Calculated properties

HISS+SOC gives La2 Se4 Sn1 (C2/m, #12) (constrained to the Y₂SnSe₄ lattice) a computed lowest direct band-gap energy E_dir of 1.828 eV. HSE06 gives La2ZnHfO6 (R-3) a computed lowest direct band-gap energy E_dir of 6.096 eV and a hole eff. mass (directional harmonic avg.) of 0.962 m₀. optB88-vdW predicts that I6 Ir1 Li1 Rb2 (P3̄m1, #164) (under an applied pressure of 4 GPa) has a computed lowest direct band-gap energy E_dir of 1.062 eV. In experiments on Mg1 O2 (Pa-3), the optical gap is 4.41 eV (nanostructure, UV-Vis absorption). r2SCAN+D3(BJ) predicts that Mg1 O2 (Pa3̄, #205) has a computed lowest direct band-gap energy E_dir of 4.864 eV. GW (G₀W₀@HSE06) predicts that K2NiF4-type Ba₂SnO₄ (uniaxially strained by +1% along [001]) has a computed lowest direct band-gap energy E_dir of 5.386 eV. DD-RSH-CAM predicts that Fr2 Na6 Se1 Te3 (Fmm2, #42) has a computed lowest direct band-gap energy E_dir of 3.089 eV. DD-RSH-CAM predicts that Na2 O3 Zr1 (C2/c, #15) has a computed lowest direct band-gap energy E_dir of 7.418 eV. PBE0 gives CsCuCdTe2 (Cmme) a computed lowest direct band-gap energy E_dir of 3.552 eV.